Simulation summary

[PBE] Au1 In3 (P63/mmc) (remark: doubtful: it includes the strain energy of another functional's geometry): formation enthalpy = 0.0 eV atom⁻¹
[LDA] Ca3SiGe5 (R3), -0.8% biaxial strain in the (0001) plane: density of states within about 0.2 eV of the Fermi energy = 0.118 states/eV per atom
[LDA (VWN)] Au1 Sb1 Se2 (P4mm): average Fermi velocity = 9.347 10⁵ m/s
[PBE] Bi1 In1 O6 Pb2 (Fm-3m) (remark: without LO-TO splitting): highest phonon wavenumber at q = 0 (without LO–TO splitting) = 687 cm^-1
[LDA] S4 Se1 Te3 Ti4, sheet: work function = 5.0 eV
[SevenNet-0 (machine-learned potential)] O8 Si1 Sn1 Zn4 (I-4), lattice parameters set to Zn4GeSiO8 values: bulk modulus K = 101 GPa
[PBEsol] ZrO2 (zirconium(IV) oxide) (P21/c), lattice parameters set to TiO2 values: calculated minimum direct energy gap = 4.118 eV; vs experiment: unstrained ZrO2 (monoclinic, P21/c): smallest direct gap = 5.3 eV (electron energy loss spectroscopy)
[LDA] O4 Si1 Sn1 (Cmmm): minimum optical phonon frequency ω_min at the Γ point (imaginary modes negative) = 134.5 cm^-1, mean high-frequency relative permittivity = 3.977
[optB88-vdW] MnCoNi6 (P4/mmm), +1.6% biaxial strain in the (001) plane, other dimensions held: total DOS at the Fermi energy = 1.245 states/eV per atom, spin polarization around the Fermi energy = -62.95 %, max. atomic spin moment m_s = 3.312 Bohr magnetons
[LAK] ZrS (zirconium monosulfide) (P63/mmc): formation enthalpy = -1.7 eV atom⁻¹
[PBE] Bi4 S3 Te3, sheet (remark: doubtful): ionisation energy = 5.3 eV
[HSEsol] As1 Ga3 Sb2 (Imm2), lattice parameters set to In3AsSb2 values (remark: doubtful: the step to a band edge, which was taken from another method's bands, may not hold here): calculated energy gap = 0.0 eV
[PBEsol] InGa2N3 (Imm2), at 1 GPa: bulk modulus K = 172 GPa
[CHGNet 0.3.0 (machine-learned potential)] alpha-elemental boron, [1-100] axis strained by +1.5%, remaining dimensions unchanged: minimum optical phonon frequency ω_min at the Γ point (imaginary modes negative) = 231.4 cm^-1
[LDA] Al1 Bi2 O6 Ru1 (I4/m): density of states within about 0.2 eV of the Fermi energy = 0.521 states/eV per atom, spin polarization around the Fermi energy = -55.74 %, max. atomic spin moment m_s = 0.615 Bohr magnetons
[PET-OMAD-S (machine-learned potential)] IrRh (P4/mmm), -0.75% biaxial strain in the (001) plane: elastic strain energy = 3.256 meV atom⁻¹, average in-plane normal stress (+ tensile, − compressive) = -5.023 GPa
[EAM (force field)] FeNi5 (P-3m1), at 6 GPa: atomic volume = 10 Å³ per atom
[r2SCAN+rVV10] Mo2 Se8 V1 W1 (P-6m2), biaxial ε_∥ = +1.5%, (0001) plane: magnetization M = 0.1 μB/atom
[PBE+D3(BJ)] Mo1 Se4 Ta1 (Pmmn), biaxial ε_∥ = +3%, (010) plane: longest Mo bond length in the first coordination shell = 2.565 Å, (010) out-of-plane strain = -1.171 %
[GLLB-SC] LiBeAs (P4/nmm), -1% uniaxial strain along [100]: calculated energy gap = 1.8 eV
[PBE+D3(BJ)] Mo1 S4 V1 (P-6m2), biaxial ε_∥ = +1%, (0001) plane: magnetization M = 0.1 μB/atom
[PBE] B2 MgAg, [110] axis strained uniaxially by +3%: atomic volume = 19 Å³ per atom; vs experiment: unstrained MgAg (Pm-3m): volume = 17.64 Å³/atom (diffraction)
[MACE-MPA-0 (machine-learned potential)] C2 Ta1 Ti1 V1 W1 (Pm), [100] axis strained uniaxially by +2.25%: elastic strain energy = 5.601 meV atom⁻¹, σ_uniaxial (tensile > 0) = 6.426 GPa
[PBE] LuInGa2O6 (R3): calculated minimum direct energy gap = 2.752 eV
[PBEsol] LiMn3Fe2O8 (R3m): density of states within about 0.4 eV of the Fermi energy = 0.528 states/eV per atom, spin polarization around the Fermi energy = -94.67 %, max. atomic spin moment m_s = 3.403 Bohr magnetons
[PBE] NiCuZn2 (Pmmm), -1.2% biaxial strain in the (010) plane: minimum optical phonon frequency ω_min at the Γ point (imaginary modes negative) = 121.7 cm^-1
[PBE] Ge2 Ni1 Pt3 Si2 (Pm), biaxial ε_∥ = -1.2%, (001) plane: cell parameter a = 5.592 Å, unit cell dimension b = 3.551 Å, c = 6.122 Å, density = 11.55 g/cc, mean nearest-neighbor separation = 2.436 Å, minimum distance from Ni to its nearest neighbors = 2.384 Å
[PBEsol] In2GaAlO6 (P-6m2), +2.4% uniaxial strain along [0001], other dimensions held: mean nearest-neighbor separation = 1.985 Å, minimum distance from Ga to its nearest neighbors = 1.901 Å, longest Ga bond length in the first coordination shell = 2.015 Å
[PET-OMat-S (machine-learned potential)] Cd2 Se1 Te1 (R3m), biaxial ε_∥ = +1.5%, (0001) plane: atomic volume = 34 Å³ per atom
[LDA] Ag1 Se1 (C2/c): density = 7.726 g/cc, mean nearest-neighbor separation = 2.527 Å, cell parameter a = 6.432 Å, unit cell dimension b = 4.106 Å, c = 6.412 Å, lattice angle β of the conventional cell = 108.5 deg
[LDA] Ir1 Mn1 S4 (P21/c): minimum optical phonon frequency ω_min at the Γ point (imaginary modes negative) = 150.1 cm^-1
[HSE06] SnSe (stannous selenide), sheet: EA = 3.2 eV